DFT results

We ran hybrid DFT (HSE06) on CdHgSTe in Pmm2 (-0.8% biaxial strain in the (001) plane) and found that its calculated band gap is 0.3 eV.
We ran DFT-PBEsol on TaNbRu6 in P4/mmm and found that its formation energy is -0.2 eV/atom.
When stannite Cu2ZnGeSe4 in I-42m (+1% biaxial strain in the (001) plane) is calculated with MACE-MPA-0 (machine-learned potential), the volume is 23 Å³/atom. In the lab, unstrained Cu2ZnGeSe4 (I-42m) shows a volume of 21.73 Å³/atom (diffraction).
We ran SevenNet-l3i5 (machine-learned potential) on CoMo3 in Immm, No. 71 (under uniaxial strain of +0.5% in the [001] direction) and found that its volume is 15 Å³/atom.
When TiNbSb in I4mm, No. 107 is calculated with DFT-PBEsol, the elastic constant C13 is 92.44 GPa, the elastic constant C33 is 308.1 GPa, the elastic constant C44 is 80.95 GPa, the Drude plasma energy (mean over directions) is 3.937 eV, the Drude plasma energy (in the basal plane) is 3.692 eV and the Drude plasma energy (along c) is 4.386 eV.
When V2AuC in R-3m is calculated with DFT (r2SCAN), the resistivity from phonons at 300 K (in the basal plane) is 16.11 μΩ cm, the resistivity from phonons at 300 K (along c) is 28.10 μΩ cm, the electron-phonon coupling constant λ is 0.337 and the electrons' mean free path at 300 K is 6.797 nm.
We ran rVV10 on L10 FeCo and found that its density of states within about 0.4 eV of the Fermi level is 0.863 states/eV per atom, its spin polarisation near the Fermi level is -63.83 %, its highest zone-centre vibration of the computed cell is 304.6 cm⁻¹ and its largest spin moment on one atom is 2.789 μB. Experimentally, FeCo (Pm-3m) has an ordered moment of 2.9 μB (for Fe, ordered alloy, neutron diffraction and magnetometer).
We ran DFT-PBEsol on MgZrIrIn in F-43m, No. 216 and found that its long-wavelength refractive index (mean over directions) is 4.511 and its birefringence (extraordinary less ordinary index) is 0.000.
We ran DFT-PBEsol on CaCuAl in P4/nmm and found that its volume is 20 Å³/atom.
When Cs3Au2Br in P4/mmm, No. 123 is calculated with DFT (r2SCAN), the mean electronic relative permittivity is 4.125, the long-wavelength refractive index (mean over directions) is 2.031 and the birefringence (extraordinary less ordinary index) is -0.069.
When In4GaBP6 in C222 (on the lattice of In4GaBAs6) is calculated with DFT (r2SCAN), the mean distance to the nearest neighbour is 2.412 Å and the mean distance from the P site to its first shell of neighbours is 2.455 Å.
When W3TiV2C6 in P3m1, No. 156 is calculated with PET-OMAD-S (machine-learned potential), the bulk modulus is 312 GPa.
When Al3GaGeO8 in Cm, No. 8 is calculated with DFT-PBEsol, the static dielectric constant is 9.
We ran MACE-MPA-0 (machine-learned potential) on ordered GeTe0.25Se1.75 in P3m1, No. 156 and found that its formation energy is -0.1 eV/atom.
When Mn4Al3Si in P4/mmm is calculated with PBEsol+SOC, the density of states within about 0.2 eV of the Fermi level is 0.839 states/eV per atom, the largest spin moment on one atom is 1.920 μB and the largest orbital moment on one atom, in size is 0.044 μB.
We ran SevenNet-0 (machine-learned potential) on MgIn2GeN4 in Pm, No. 6 (remark: without LO-TO splitting) and found that its highest zone-center phonon is 664 cm-1.
When CaMg2Sb2 in P-3m1, No. 164 is calculated with DFT (r2SCAN), the calculated band gap is 1.2 eV.
We ran r2SCAN+D3(BJ)-ATM on YGaAl2N4 in Pmm2, No. 25 (under uniaxial strain of +1.2% in the [010] direction) and found that its energy relative to the unstrained cell is 0.699 meV/atom and its uniaxial stress, positive in tension is 1.504 GPa.
We ran DFT-PBEsol on Ba4AsBr4Cl in Immm, No. 71 (remark: doubtful) and found that its hole mass (harmonic mean over directions) is 0.748 m_e.
When K2Li2SSe in P4mm, No. 99 is calculated with hybrid DFT (HSE06), the volume is 23 Å³/atom.
We ran HISS on TiTaCu in P4/nmm (at 6 GPa) and found that its lowest optical phonon at the zone centre (negative if imaginary) is 99.49 cm⁻¹.
When ZrTaO4F in P2221, No. 17 is calculated with DFT-PBEsol, the volume is 13 Å³/atom.
We ran DFT (r2SCAN) on rock-salt TiC in Fm-3m (-1.5% uniaxial strain along [001]) and found that its density is 4.950 g/cm³, its mean distance to the nearest neighbour is 2.131 Å, its shortest distance from C to its first shell of neighbours is 2.131 Å, its longest distance from C to its first shell of neighbours is 2.171 Å and its mean transverse strain is 0.314 %. Experimentally, unstrained TiC (face-centred cubic, Fm-3m) has a density of 4.93 g/cm³ (298 K).
When TaCrSiC3 in P3m1 is calculated with DFT-PBEsol (remark: without LO-TO splitting), the highest zone-center phonon is 744 cm-1.